Simulation summary

When GaInZn<sub>4</sub>O<sub>7</sub> in P6<sub>3</sub>/mmc (biaxially strained by +1.2% in the (0001) plane) is calculated with DFT-r2SCAN, the lattice constant a is 3.318 Å, the c is 32.49 Å, the theoretical density is 5.981 g/cc, the ⟨d<sub>NN</sub>⟩ is 1.971 Å, the shortest bond length from Zn to its first coordination sphere is 1.956 Å and the longest Zn–neighbour distance in the first coordination sphere is 2.005 Å. Experiment gives unstrained GaInZn4O7 (P63/mmc) a = 3.285, c = 32.906 Å (single crystal, single-crystal XRD).
When orthorhombic NiGe in Pnma (+0.8% biaxial strain in the (010) plane) is calculated with DFT-HSE06 (remark: without LO-TO splitting), the ω<sub>max</sub>(Γ) is 273 1/cm.
We ran DFT-r2SCAN on ordered GaP<sub>0.5</sub>As<sub>0.5</sub> in C2/m and found that its volume per atom is 21.7 Å³ per atom.
When Ta6NiPt3 in Amm2 is calculated with DFT-HSE06, the DOS within ~0.2 eV of E<sub>F</sub> is 0.602 states/eV per atom.
When BaSr2Ga in P4/mmm is calculated with DFT-HSE06 (remark: without LO-TO splitting), the ω<sub>max</sub>(Γ) is 111 1/cm.
When MgCaTe<sub>2</sub> in Cmcm is calculated with DFT-r2SCAN, the computed smallest valence-to-conduction band gap at the same k-point is 2.149 eV.
When ordered ZrS<sub>1.5</sub>Te<sub>0.5</sub> in P3m1 is calculated with r2SCAN+D3(BJ), the DOS within ~0.2 eV of E<sub>F</sub> is 0.208 states/eV per atom.
We ran DFT-PBEsol on SrZn5 in F-43m and found that its volume per atom is 18.2 Å³ per atom. In experiments on SrZn5 (Pnma), the volume is 19.59 Å³/atom (diffraction).
When BiInCdMg in Pmmm is calculated with r2SCAN+SOC, the enthalpy of formation is -0.01 eV/atom.
When AlCoTi in I4mm is calculated with r2SCAN+rVV10, the DOS within ~0.2 eV of E<sub>F</sub> is 0.913 states/eV per atom, the ⟨v<sub>F</sub>⟩ is 2.226 10⁵ m/s, the unscreened plasma energy averaged over polarisation directions is 3.398 eV, the ab-plane unscreened plasma frequency is 3.300 eV, the free-carrier plasma energy in the c direction is 3.587 eV and the (ρλ)_avg over directions is 13.00 10⁻¹⁶ Ω m².
We ran OFR2 on stannite CdCu<sub>2</sub>GeSe<sub>4</sub> in I-42m and found that its enthalpy of formation is -0.36 eV/atom.
When TeSe<sub>3</sub>O<sub>8</sub> in Pm is calculated with r2SCAN+D3(BJ), the theoretical density is 4.732 g/cc, the ⟨d<sub>NN</sub>⟩ is 1.714 Å, the lattice constant a is 4.510 Å, the cell length b is 5.135 Å, the c is 7.463 Å and the conventional-cell β is 90.55 °.